Calculated properties

Crystal; Theory; Elastic tensor component C33 [GPa]; Elastic tensor component C44 [GPa]; Elastic tensor component C66 [GPa]; measured
alpha-WSi2; LAK; 586; 215; 211; C33 = 552.3 GPa, C44 = 211.6 GPa, C66 = 217.5 GPa
211 MAX phase Ta2AlC; rVV10; 324; 150; 106; -
A15 Mo3Si; LDA; 520; 120; 120; C44 = 130 GPa (single crystal, nanoindentation)
ZnAl2O4 spinel; optB88-vdW; 285; 141; 141; C44 = 139 GPa (spinel, single crystal, 298 K, Brillouin scattering)